{"formula": "rhombohedral Ga1 In4 N1 Sb4", "sg": "R3m", "xc": "DFT (r2SCAN)", "atomic volume [A^3/atom]": 30}
{"formula": "hexagonal Ag1 Al1 O2", "sg": "P6₃/mmc", "case": "(11-20) biaxial strain, ε = +0.75%", "xc": "DFT (PBEsol)", "atomic volume [A^3/atom]": 11, "expt.": "unstrained Ag1 Al1 O2 (P63/mmc): volume = 11.09 Å³/atom (diffraction)"}
{"formula": "tetragonal Nb1 Ni2", "sg": "I4/mmm", "xc": "DFT (r2SCAN)", "atomic volume [A^3/atom]": 13}
{"formula": "monoclinic ordered Ge₀.₂₅Si₀.₇₅", "sg": "C2/m", "xc": "hybrid DFT (HSE06)", "atomic volume [A^3/atom]": 21}
{"formula": "rhombohedral B2 Nb1", "sg": "R-3m", "xc": "DFT-LDA", "atomic volume [A^3/atom]": 10}
{"formula": "tetragonal Ag1 Cu7", "sg": "P4/mmm", "xc": "SevenNet-0 (machine-learned potential)", "atomic volume [A^3/atom]": 13}
{"formula": "orthorhombic Mn1 Pt5", "sg": "Cmmm", "case": "(010) biaxial strain, ε = -1%", "xc": "HISS", "atomic volume [A^3/atom]": 15}
{"formula": "tetragonal Ag1 Ga2 Nb1", "sg": "P4/mmm", "xc": "hybrid DFT (HSE06)", "atomic volume [A^3/atom]": 16}
{"formula": "Sn3Ge5", "sg": "Cm", "xc": "GFN1-xTB (tight binding)", "atomic volume [A^3/atom]": 27}
{"formula": "CdHgZn2Te4", "sg": "Cm", "case": "+2% uniaxial strain along [100]", "xc": "DFT (PBEsol)", "atomic volume [A^3/atom]": 31}
{"formula": "SrNi2As2", "sg": "I4/mmm", "case": "+3% biaxial strain in the (100) plane", "xc": "optB86b-vdW", "atomic volume [A^3/atom]": 18}
{"formula": "Ba2LaTaO6", "sg": "R-3", "case": "+0.8% uniaxial strain along [1-100]", "xc": "DFT (PBEsol)", "atomic volume [A^3/atom]": 16}
{"formula": "tetragonal As1 Mo1", "sg": "P4/nmm", "xc": "DFT (r2SCAN)", "atomic volume [A^3/atom]": 16}
{"formula": "dhcp Pd", "xc": "hybrid DFT (HSE06)", "atomic volume [A^3/atom]": 15, "expt.": "Pd (Fm-3m): volume = 14.75 Å³/atom (diffraction)"}
{"formula": "tetragonal Cu1 Ge2 Pd1 Sc1", "sg": "I-4m2", "xc": "DFT (PBEsol)", "atomic volume [A^3/atom]": 16}
{"formula": "monoclinic ordered AgGaS₁.₅Te₀.₅", "sg": "C2", "case": "(001) biaxial strain, ε = +3%", "xc": "hybrid DFT (HSE06)", "atomic volume [A^3/atom]": 24}
{"formula": "hexagonal ZnTe", "sg": "P6₃mc", "case": "[0001] axis strained uniaxially by +1.5%", "xc": "DFT-LDA", "atomic volume [A^3/atom]": 27, "expt.": "unstrained ZnTe (P63mc): volume = 27.59 Å³/atom (diffraction)"}
{"formula": "LiFeSn2O6", "sg": "R3", "xc": "rigid-ion Morse (force field)", "remark": "not the ground state", "atomic volume [A^3/atom]": 11}
{"formula": "tetragonal Al1 Cu1 F4", "sg": "I-4", "xc": "DFT (PBEsol)", "atomic volume [A^3/atom]": 21}
{"formula": "orthorhombic Nb1 W3", "sg": "Immm", "case": "under 2 GPa", "xc": "HISS", "atomic volume [A^3/atom]": 16}
{"formula": "monoclinic Bi1 In4 S12 Sb3", "sg": "Pm", "xc": "r2SCAN+D3(BJ)-ATM", "atomic volume [A^3/atom]": 24}
{"formula": "cubic ordered Sn₀.₇₅Ge₀.₂₅Te", "sg": "Pm-3m", "xc": "MACE-MPA-0 (machine-learned potential)", "atomic volume [A^3/atom]": 31}
{"formula": "RuCu8", "sg": "I4/mmm", "case": "at 12 GPa", "xc": "DFT (r2SCAN)", "atomic volume [A^3/atom]": 11}
{"formula": "trigonal Cu3 Rb1 S1 Se1", "sg": "P3m1", "xc": "MACE-MPA-0 (machine-learned potential)", "atomic volume [A^3/atom]": 27}